Calculated properties

When ThRh3B [No. 187] is calculated with r2SCAN, the V/N is 15.5 Å^3/atom.

When Cs2GeI4 [I4/mmm] is calculated with r²SCAN+rVV10, the V/N is 46.0 Å^3/atom.

We ran r2SCAN on ZrGeTe3Se [No. 11] and found that its V/N is 30.9 Å^3/atom.

When Ra3SrBi2 [Immm] is calculated with PBEsol, the V/N is 45.2 Å^3/atom.

When BaCu2Se2 [Pnma] is calculated with r2SCAN, the V/N is 21.7 Å^3/atom. Experiment gives it a volume of 21.75 Å³/atom (diffraction).

When Zr2CTe [No. 194] is calculated with r2SCAN, the V/N is 18.2 Å^3/atom.

When NaCuF4 [No. 127] is calculated with r2SCAN, the V/N is 12.2 Å^3/atom.

We ran r2SCAN on NaAsF6 [No. 225] and found that its V/N is 16.2 Å^3/atom.

When KZnSb [No. 194] is calculated with r²SCAN+rVV10, the V/N is 30.4 Å^3/atom. In the lab, KZnSb (P63/mmc) shows a volume of 31.24 Å³/atom (diffraction).

We ran r2SCAN on HgTe [No. 216] and found that its V/N is 35.5 Å^3/atom. Experiment gives HgTe (F-43m) a volume of 33.85 Å³/atom (diffraction).

When SrPb2Cl6 [P31m] is calculated with r²SCAN+rVV10, the V/N is 25.4 Å^3/atom.

When CdBF4 [No. 12] is calculated with r2SCAN, the V/N is 14.2 Å^3/atom.

When Ti4O7 [No. 12] is calculated with r²SCAN+rVV10, the V/N is 10.8 Å^3/atom. Measurements on Ti4O7 (P-1) find a volume of 10.56 Å³/atom (diffraction).

When RbTl2BO3 [No. 198] is calculated with r²SCAN+rVV10, the V/N is 18.7 Å^3/atom.

We ran r²SCAN+rVV10 on Zr4NCl6 [No. 164] and found that its V/N is 19.9 Å^3/atom.

When BiSbI2 [No. 12] is calculated with r²SCAN+rVV10, the V/N is 39.3 Å^3/atom.